First-principles data

Task: estimate the r²SCAN+rVV10 result for sulvanite-type Cu$_{3}$TaS$_{4}$.
Answer: bulk modulus K 46 GPa

Task: estimate the r²SCAN+rVV10 result for La$_{2}$Al$_{2}$Ge$_{3}$ (#12).
Answer: surface energy of the most stable facet and termination 0.81 J m⁻² and Φ (lowest-energy face, lowest-energy termination) 3.95 eV

Task: estimate the derived from HSE06, and from the study of doping limits (r²SCAN, against HSE06's band edges) result for CuAlGeSe$_{4}$ (#82).
Answer: energy difference between the n-type and p-type doping limits 1.10 eV

Q: What does r²SCAN give for BaMg$_{3}$Pb$_{9}$ (#12)?
A: The E$_{form}$ is -0.17 eV atom⁻¹.

Task: estimate the r²SCAN result for NaBS$_{2}$ (#167).
Answer: D$_{calc}$ 2.00 g/cm3, energy relative to the most stable decomposition products 1 meV/atom and E$_{coh}$ 4.19 eV atom⁻¹

Q: What does r²SCAN give for Ca$_{2}$TiPt$_{7}$P$_{3}$ (#119)?
A: The bulk modulus K is 166 GPa.

Q: What does HSE06 give for LiBaAs (P-6m2)?
A: The calculated lowest direct bandgap is 1.22 eV and the bandgap calculated with spin–orbit coupling (SOC) is 1.20 eV.

Q: What does r²SCANh give for Ga$_{15}$BN$_{16}$ (#229)?
A: The net magnetic moment μ is 0.00 μ_B/atom.

Q: What does HSE06 give for YB$_{3}$O$_{6}$ (#15)?
A: The calculated lowest direct bandgap is 7.67 eV and the bandgap calculated with spin–orbit coupling (SOC) is 7.49 eV.

Task: estimate the r²SCAN result for MgAl5O7N (R3m).
Answer: shear elastic modulus 122 GPa and Young's modulus E 308 GPa

Task: estimate the r²SCAN result for HfAu2Zn (Fm-3m).
Answer: E$_{form}$ -0.47 eV atom⁻¹

Q: What does HSE06 give for SrSiTeO$_{6}$ (#149)?
A: The calculated E$_{gap}$ is 5.53 eV.

Q: What does r²SCAN give for CaF6Si (R-3)?
A: The volume is 13.5 Å3/atom.

Q: What does r²SCAN+rVV10 give for the (100) surface of LiAlGeTe$_{4}$ (#82)?
A: The VBM depth below vacuum is 5.02 eV.

Task: estimate the r²SCAN result for Ni$_{5}$Al$_{3}$ (#65).
Answer: net magnetic moment μ 0.00 μ_B/atom

Q: What does RPBE give for the (001) surface of Dy$_{4}$Ni$_{3}$Ge (#25)?
A: The DFT (RPBE) adsorption energy for N* is -0.96 eV.

Task: estimate the r²SCAN+U result for Li$_{4}$Ni$_{2}$Fe$_{5}$O$_{12}$ (#4).
Answer: D$_{calc}$ 4.78 g/cm3 and energy relative to the most stable decomposition products 49 meV/atom

Task: estimate the r²SCAN result for the (01$\bar{1}$2) surface of Ti$_{5}$Al$_{2}$C$_{3}$ MAX phase.
Answer: surface energy 2.10 J m⁻²

Task: estimate the r²SCAN result for the (100) surface of NaAu$_{2}$Zn$_{9}$ (#141) (remark: perhaps lowered by a distortion).
Answer: surface energy 0.87 J m⁻²

Task: estimate the r²SCAN result for Ti$_{9}$C$_{2}$N$_{4}$ (#165).
Answer: D$_{calc}$ 4.97 g/cm3, energy relative to the most stable decomposition products 104 meV/atom, E$_{coh}$ 6.44 eV atom⁻¹ and DOS at the Fermi level 0.68 per eV per atom

Task: estimate the r²SCAN result for the (0001) surface of Sc6NpO12 (R-3).
Answer: H$_{2}$O adsorption energy at a metal or metalloid cation site -0.93 eV, NH$_{3}$ adsorption energy at a metal or metalloid cation site -0.86 eV and H$_{2}$O adsorption energy minus NH$_{3}$ adsorption energy on a metal/metalloid cation -0.07 eV

Task: estimate the r²SCAN+rVV10 result for La$_{5}$Pb$_{2}$As (#55).
Answer: shear elastic modulus 27 GPa and Young's modulus E 69 GPa

Task: estimate the r²SCAN+rVV10 result for MgHg$_{2}$Te$_{3}$ (#9).
Answer: shallow-donor binding energy in the hydrogenic effective-mass approximation 4.0 meV, a$_{B}$* of a hydrogen-like donor 116.2 Å and total (electronic + ionic) dielectric constant ε$_{0}$ for screening of a point charge 15.4

Task: estimate the r²SCAN result for Ca$_{2}$Ga$_{3}$ (#43).
Answer: net magnetic moment μ 0.00 μ_B/atom

Task: estimate the r²SCAN+DMFT at 600 K with a fixed double counting result for hexagonal close-packed Ni (double counting: fixed, kelvin: 600).
Answer: magnetic-ion character at the poorer band edge in DMFT, set to 0 if gapless or if a wide band determines the gap 0.00 %

Q: What does r²SCAN give for a dilute Sb solute in Hf24Si15Sb (Imm2)?
A: The impurity solution enthalpy is -0.22 eV, the dissolution energy per dopant atom at saturation is 0.52 eV, the volume change per dopant atom is 10.0 Å³ and the dopant–vacancy binding energy is 0.80 eV.

Task: estimate the r²SCAN result for RhHf$_{7}$O$_{16}$ (#1).
Answer: D$_{calc}$ 9.97 g/cm3, energy relative to the most stable decomposition products 82 meV/atom and E$_{coh}$ 7.34 eV atom⁻¹

Q: What does the study of adsorption in HSE06+D4 (starting from r²SCAN's structures) give for the (001) surface of HfGeO$_{4}$ (#88) (slab: large)?
A: The ΔE$_{ads}$(H$_{2}$O) at the HSE06-D4 level is -1.02 eV, the ΔE$_{ads}$(NH$_{3}$) at the HSE06-D4 level is -1.16 eV and the E$_{ads}$(H$_{2}$O) − E$_{ads}$(NH$_{3}$) (HSE06+D4) is 0.14 eV.

Task: estimate the r²SCAN+rVV10 result for AgCu$_{3}$In$_{4}$Te$_{8}$ (#1).
Answer: net magnetic moment μ 0.00 μ_B/atom

Task: estimate the r²SCAN result for TmMn$_{4}$Al$_{8}$ (#139).
Answer: E$_{form}$ -0.37 eV atom⁻¹

Q: What does r²SCAN give for D8m V$_{5}$Si$_{3}$?
A: The volume is 12.8 Å3/atom.
Measurements on it find a volume of 13.21 Å³/atom (diffraction).

Q: What does r²SCAN give for Li$_{4}$Zr$_{3}$S$_{8}$ (#213)?
A: The D$_{calc}$ is 3.19 g/cm3, the energy relative to the most stable decomposition products is 5 meV/atom and the E$_{coh}$ is 4.87 eV atom⁻¹.